CsKPtCl3Br3 in R3m, on the lattice of CsRbPtCl3Br3 | DFT (PBE) | bulk modulus 7 GPa
aluminum indium gallium oxide AlInGa2O6 in P-3m1, -0.5% biaxial strain in the (0001) plane | DFT (PBEsol) | strain normal to the (0001) plane 0.402 %
Zr3GeO8 in Pmmm | DFT (PBE) | hole mass (harmonic mean over directions) 2.163 m_e
indium gallium sulfide InGaS2 in P-6m2 | r²SCAN+D4 | hole mass (harmonic mean over directions) 0.406 m_e
Si1 Sn1 in R3m, -2.25% uniaxial strain along [11-20], other dimensions held | revPBE+D3(BJ) | density of states within about 0.2 eV of the Fermi level 0.110 states/eV per atom
K2NiF4-type Sr2VO4 | DFT (PBEsol) | volume 12.8 Å³/atom; vs observed: volume = 13.22 Å³/atom (diffraction)
rhombohedral AlBiO3 in R3c | r²SCANh | calculated smallest direct gap 4.072 eV
intermetallic Co5Ag6Cu in P3m1, -3.6% biaxial strain in the (10-10) plane, other dimensions held | DFT (PBE) | mean distance to the nearest neighbour 2.549 Å | shortest distance from Cu to its first shell of neighbours 2.646 Å | longest distance from Cu to its first shell of neighbours 2.720 Å
As1 In4 N1 Sb2 in R3m | MACE-MPA-0 (machine-learned potential) | elastic constant C44 12.18 GPa
vanadium platinum telluride VPtTe4 in P2/m | DFT (PBE) | density of states within about 0.2 eV of the Fermi level 0.588 states/eV per atom | spin polarisation near the Fermi level 46.14 % | largest spin moment on one atom 1.535 μB
In4 P3 Sb1 in Amm2 | r2SCAN meta-GGA | volume 28.0 Å³/atom
strontium calcium ruthenium oxide SrCaRu2O6 in I-42m, +1.5% uniaxial strain along [100] | DFT (PBE) | lattice constant c 7.976 Å | density 5.822 g/cm³ | mean distance to the nearest neighbour 2.098 Å | shortest distance from Sr to its first shell of neighbours 2.568 Å | longest distance from Sr to its first shell of neighbours 2.788 Å | mean transverse strain -0.473 %
ruthenium iron silicide RuFe3Si4 in R3 | DFT-LDA (remark: doubtful: the gap is so narrow that the bands may be crossed or inverted) | calculated smallest direct gap 0.157 eV
intermetallic NiAg2 in I4/mmm | DFT (PBEsol) | lowest optical phonon at the zone centre (negative if imaginary) 109.9 cm⁻¹
lanthanum lutetium aluminum oxide LaLuAl2O6 in R3, -0.5% biaxial strain in the (0001) plane | DFT (PBE) | volume 10.7 Å³/atom
Al1 Ga2 O12 P3 in C2 | HSE06@PBE | calculated band gap 6.55 eV
3C-SiC | HSE03 | calculated smallest direct gap 5.507 eV; vs observed: smallest direct gap = 6.0 eV (3C, 298 K)
magnesium zinc oxide MgZnO2 in R-3m | PBE0@PBE | calculated band gap 5.17 eV; vs observed: Mg0.5Zn0.5O (alloy): band gap = 4.5 eV (film, metastable solid solution)
gallium indium aluminum nitride Ga3InAlN5 in Cm | r2SCAN meta-GGA | volume 10.5 Å³/atom
Hg6 S1 Te5 in P-4m2 | r2SCAN meta-GGA | density 7.652 g/cm³ | mean distance to the nearest neighbour 2.788 Å | lattice constant a 4.592 Å | lattice constant c 19.29 Å | mean distance from the Hg site to its 4 nearest neighbours 2.805 Å
As1 Bi1 Co1 Rh1 in P3m1 | DFT (PBE) | volume 17.7 Å³/atom
Ge1 Sn2 Te3 in P-3m1 | B3LYP | calculated smallest direct gap 0.782 eV
Mg1 P2 Se6 Ti1 in C2 | rev-vdW-DF2 (remark: not the ground state) | net moment 0.10 μB/atom
CaC2-II in C2/c | r2SCAN meta-GGA | volume 16.1 Å³/atom; vs observed: CaC2 (P-1): volume = 16.32 Å³/atom (diffraction)